Calculated properties

FSi (R3̄m) by r²SCAN+rVV10 → volume per atom 18.5 Å^3/atom
CrSbSr (Pnma) by r²SCAN → volume per atom 27.1 Å^3/atom
monoclinic MoO2 (P21/c) by PBEsol → volume per atom 10.8 Å^3/atom [lab value: volume 10.83 Å³/atom (diffraction)]
MgCO3 (R32) by optB86b-vdW → volume per atom 9.8 Å^3/atom [lab value: MgCO3 (R-3c): volume 9.30 Å³/atom (diffraction)]
Rb2(N3)I (P4/mbm) by r²SCAN+rVV10 → volume per atom 25.5 Å^3/atom
Cu₅O₈Tl₂ (Immm) by r²SCAN → volume per atom 14.1 Å^3/atom
BiBr₆CsTl₂ (P2₁) by r²SCAN+rVV10 → volume per atom 36.9 Å^3/atom
LiBe2MoO4 (R-3m) by r²SCAN+U → volume per atom 8.9 Å^3/atom
F₆IK (R3̄) by r²SCAN → volume per atom 15.6 Å^3/atom
AuGaO₄Zn₂ (R3̄m) by r²SCAN → volume per atom 12.0 Å^3/atom
Mg₇S₁₀Y₂ (C2/m) by HSE06 → volume per atom 19.6 Å^3/atom
thoreaulite (O₆SnTa₂) by r²SCAN → volume per atom 13.0 Å^3/atom [lab value: O6SnTa2 (Cc): volume 12.85 Å³/atom (diffraction)]